First-principles data

Measurements on FeB (Pnma) find an ordered moment of 1.1 μB (for Fe, 4 K, magnetisation). Calculations on β-FeB (spins ferromagnetic) with r2SCAN meta-GGA yield a density of states within about 0.2 eV of the Fermi level of 0.575 states/eV per atom, a spin polarisation near the Fermi level of -41.83 % and a largest spin moment on one atom of 2.046 μB.
Calculations on B11 TiAg (P4/nmm) with GGA-PBEsol yield a density of states within about 0.2 eV of the Fermi level of 0.487 states/eV per atom and a mean Fermi velocity of 3.666 10⁵ m/s.
Calculations on Co3Pd (Pmm2) with WC yield a density of states within about 0.2 eV of the Fermi level of 0.774 states/eV per atom, a mean Fermi velocity of 3.226 10⁵ m/s, a spin polarisation near the Fermi level of -62.15 % and a largest spin moment on one atom of 1.755 μB.
Calculations on IrCuAl6 (P-6m2) (at 2.5 GPa) with WC yield a density of states within about 0.2 eV of the Fermi level of 0.324 states/eV per atom.